Simulation summary

[GGA-PBEsol] half-Heusler MgCuBi [F-43m], under biaxial strain of +1.5% in the (110) plane: average volume per atom = 21.6 Å^3/atom
[PBE+D3(BJ)] Sb2Te3, two-dimensional structure, in-plane εxx = εyy = -3%: E_vac − E_CBM = 3.66 eV
[GGA-PBEsol] HfZr3N4 [P-3m1], at 12 GPa: lattice parameter along the a axis = 3.109 Å, lattice parameter c = 21.43 Å, density = 9.405 g cm⁻³, mean nearest-neighbour distance = 2.235 Å, minimum first-shell coordination distance d_min of Hf = 2.223 Å, d_max from Hf to its first coordination shell = 2.224 Å
[rev-vdW-DF2] Ge4S2SeTe [Pm], +1% strain applied along the [100] axis: lattice parameter along the a axis = 4.497 Å, cell parameter along the b axis = 3.853 Å, lattice parameter c = 10.97 Å, density = 4.902 g cm⁻³, mean nearest-neighbour distance = 2.504 Å, minimum first-shell coordination distance d_min of Se = 2.599 Å
[GGA-PBEsol] Fe2GeS4 [Fd-3m], under biaxial strain of -1.6% in the (001) plane: density = 4.741 g cm⁻³, mean nearest-neighbour distance = 2.250 Å, minimum first-shell coordination distance d_min of S = 2.230 Å, d_max from S to its first coordination shell = 2.366 Å, strain perpendicular to the (001) plane = 1.559 %
[PET-OMAD-S (machine-learned potential)] PbSi5N8 [Pm]: E_form = -0.74 eV atom⁻¹
[r2SCAN meta-GGA] WMoS4 [Pm], under biaxial strain of +1.5% in the (001) plane: electron effective mass = 0.58 m_e
[SevenNet-l3i5 (machine-learned potential)] MgCd2ZnO4 [P3m1]: bulk modulus K = 105 GPa
[DFT-LDA] alpha-cristobalite SiO2 [P43212], +4.5% shear strain between [001] and [100]: strain energy = 6.069 meV per atom, τ_shear = 3.014 GPa
[HSE06@PBE] ZrHfS4 [P-4m2]: calculated minimum vertical band gap = 1.872 eV
[CHGNet 0.3.0 (machine-learned potential)] BiSb5Se3Te6, two-dimensional structure, uniaxial strain εxx = +0.75%, x ∥ shortest lattice vector: strain energy = 0.056 meV per atom, 2D uniaxial stress σ (positive in tension) = 0.086 N/m
[r²SCAN+rVV10] 1T-MoTe2 [P-3m1]: electronic DOS in a window of about ±0.2 eV centered on the Fermi energy = 0.342 states/eV per atom, Fermi velocity averaged over the Fermi surface = 3.425 10⁵ m/s
[MS2] SnCuO2, two-dimensional structure, uniaxial strain εxx = +1.6%, x ∥ shortest lattice vector: calculated electronic band gap = 0.00 eV
[SevenNet-0 (machine-learned potential)] Y2Al5BN8 [P3m1]: wavenumber of the lowest-lying optical phonon at the Brillouin zone centre (negative if imaginary) = -142.9 cm⁻¹
[DFT-LDA] ZnSiN2 [P-6m2]: electronic DOS in a window of about ±0.2 eV centered on the Fermi energy = 0.392 states/eV per atom
[optB86b-vdW] hcp Ag [P63/mmc]: wavenumber of the lowest-lying optical phonon at the Brillouin zone centre (negative if imaginary) = 69.19 cm⁻¹
[DFT-LDA] famatinite Cu3SbS4 [I-42m], under biaxial strain of +1% in the (001) plane: calculated electronic band gap = 0.00 eV; vs experiment: unstrained Cu3SbS4 (tetragonal famatinite, I-42m): band gap = 0.9 eV (ceramic, 300 K, diffuse reflectance)
[r2SCAN meta-GGA] SrSnHfZrO6 [R3m]: calculated minimum vertical band gap = 3.818 eV
[GGA-PBE] γ-TiCu [P4/nmm]: average volume per atom = 14.5 Å^3/atom; vs experiment: volume = 14.22 Å³/atom (diffraction)
[SevenNet-l3i5 (machine-learned potential)] HgZnS2 [P3m1]: wavenumber of the lowest-lying optical phonon at the Brillouin zone centre (negative if imaginary) = 43.07 cm⁻¹
[revPBE] Fe3IrPt3Ni5 [Pmmm]: electronic DOS in a window of about ±0.4 eV centered on the Fermi energy = 1.004 states/eV per atom, spin polarisation of the electronic states near the Fermi level = -39.07 %, maximum site-projected spin moment = 3.035 μ_B
[GGA-PBEsol] GeSi2O6 [C222] (remark: doubtful): hole conductivity effective mass (directional harmonic mean) = 3.003 m_e
[LAK] LaYH6O6 [P-6]: E_form = -2.16 eV atom⁻¹
[r²SCAN+SOC] Na2MgHg [P6_3/mmc]: E_form = -0.16 eV atom⁻¹
[r2SCAN meta-GGA] cubic PbZrO3 [Pm-3m]: average volume per atom = 14.4 Å^3/atom; vs experiment: PbZrO3 (Pbam): volume = 14.25 Å³/atom (300 K, diffraction)
[CHGNet 0.3.0+D3(BJ) (machine-learned potential)] HfSnSe4 [P-3m1]: average volume per atom = 24.3 Å^3/atom
[GGA-PBE] Sr3MgNb2O9 [P-3m1], +1% strain applied along the [11-20] axis: calculated electronic band gap = 2.77 eV
[revPBE+D3(BJ)] In2Ga2SSe3 [R3m], under biaxial strain of -0.8% in the (0001) plane: calculated electronic band gap = 0.66 eV
[GGA-PBE] SmPrV4Ge4 [P4/mmm]: lattice parameter along the a axis = 3.952 Å, lattice parameter c = 11.73 Å
[GGA-PBEsol] In4PAs2Sb [Pmm2]: density = 5.457 g cm⁻³, mean nearest-neighbour distance = 2.617 Å, lattice parameter along the a axis = 4.341 Å, cell parameter along the b axis = 8.717 Å, lattice parameter c = 6.127 Å, ⟨d⟩ from the In site to its 4 NNs = 2.663 Å
[EAM (force field)] TaW7 [P2/m]: shear modulus (VRH average) = 144.7 GPa, Hill Young's modulus EH = 372.9 GPa, Poisson's ratio (Voigt–Reuss–Hill average) = 0.289, longitudinal wave velocity of the polycrystalline aggregate = 5.068 km s⁻¹, transverse acoustic velocity vT in polycrystalline form = 2.762 km s⁻¹, Debye temperature from elastic constants = 363.5 K
[PET-OMat-S (machine-learned potential)] ScPb2TaO6 [Amm2], under biaxial strain of -2% in the (001) plane: strain energy = 9.143 meV per atom, mean in-plane stress (negative in compression) = -5.299 GPa